Relaxed structures from a DFT study of 2H-MoS2 (P63/mmc) with N on 1.56% of the S sites (5.8×10²⁰ cm⁻³); bulk layered crystal, periodic array of neutral dopants, at the undoped r2SCAN+rVV10 lattice

They can include metastable forms, forms that only their symmetry keeps from distorting, and reference structures, such as a clean host or a free molecule. Many lattices were held, and may come from another functional.

A doped cell (32 Mo, 1 N and 63 S atoms), relaxed in r2SCAN+rVV10 on the undoped crystal's lattice:
96
Lattice="0 0 -12.4361 6.3464 -10.9923 0 -6.3464 -10.9923 0" pbc="T T T"
S 0 -18.317 -10.877
S -1.587 -15.573 -10.878
S 1.587 -15.573 -10.878
S -3.174 -12.824 -10.878
S 0 -12.824 -10.879
S 3.174 -12.824 -10.878
S -4.756 -10.078 -10.877
S -1.587 -10.076 -10.878
S 1.587 -10.076 -10.878
S 4.756 -10.078 -10.877
S -3.174 -7.329 -10.878
S 0 -7.329 -10.879
S 3.174 -7.329 -10.878
S -1.587 -4.58 -10.879
S 1.587 -4.58 -10.879
S 0 -1.831 -10.878
Mo 0 -20.153 -9.324
Mo -1.586 -17.405 -9.318
Mo 1.586 -17.405 -9.318
Mo -3.173 -14.656 -9.32
Mo 0 -14.657 -9.321
Mo 3.173 -14.656 -9.32
Mo -4.76 -11.908 -9.318
Mo -1.587 -11.908 -9.321
Mo 1.587 -11.908 -9.321
Mo 4.76 -11.908 -9.318
Mo -3.174 -9.16 -9.318
Mo 0 -9.16 -9.32
Mo 3.174 -9.16 -9.318
Mo -1.587 -6.413 -9.32
Mo 1.587 -6.413 -9.32
Mo 0 -3.663 -9.32
S 0 -18.326 -7.761
S -1.586 -15.573 -7.763
S 1.586 -15.573 -7.763
S -3.173 -12.824 -7.763
S 0 -12.824 -7.764
S 3.173 -12.824 -7.763
S -4.764 -10.074 -7.761
S -1.587 -10.076 -7.763
S 1.587 -10.076 -7.763
S 4.764 -10.074 -7.761
S -3.174 -7.329 -7.761
S 0 -7.329 -7.764
S 3.174 -7.329 -7.761
S -1.587 -4.58 -7.764
S 1.587 -4.58 -7.764
S 0 -1.831 -7.761
S -1.557 -17.451 -4.664
S 1.557 -17.451 -4.664
S -3.174 -14.657 -4.68
S 0 -14.665 -4.683
S 3.174 -14.657 -4.68
S -4.785 -11.859 -4.664
S -1.594 -11.904 -4.683
S 1.594 -11.904 -4.683
S 4.785 -11.859 -4.664
S -3.229 -9.163 -4.664
S 0 -9.159 -4.68
S 3.229 -9.163 -4.664
S -1.592 -6.415 -4.679
S 1.592 -6.415 -4.679
S 0 -3.658 -4.679
N 0 -20.153 -4.092
Mo 0 -18.419 -3.077
Mo -1.583 -15.58 -3.126
Mo 1.583 -15.58 -3.126
Mo -3.178 -12.817 -3.126
Mo 0 -12.824 -3.131
Mo 3.178 -12.817 -3.126
Mo -1.595 -10.076 -3.126
Mo 1.595 -10.076 -3.126
Mo -4.845 -10.027 -3.077
Mo 4.845 -10.027 -3.077
Mo -3.177 -7.33 -3.117
Mo 0 -7.327 -3.126
Mo 3.177 -7.33 -3.117
Mo -1.586 -4.581 -3.126
Mo 1.586 -4.581 -3.126
Mo 0 -1.828 -3.117
S -1.581 -17.408 -1.562
S 1.581 -17.408 -1.562
S -3.172 -14.656 -1.574
S 0 -14.657 -1.574
S 3.172 -14.656 -1.574
S -4.76 -11.902 -1.562
S -1.587 -11.908 -1.574
S 1.587 -11.908 -1.574
S 4.76 -11.902 -1.562
S -3.179 -9.163 -1.562
S 0 -9.162 -1.574
S 3.179 -9.163 -1.562
S -1.585 -6.411 -1.565
S 1.585 -6.411 -1.565
S 0 -3.666 -1.565
S 0 -20.153 -1.383
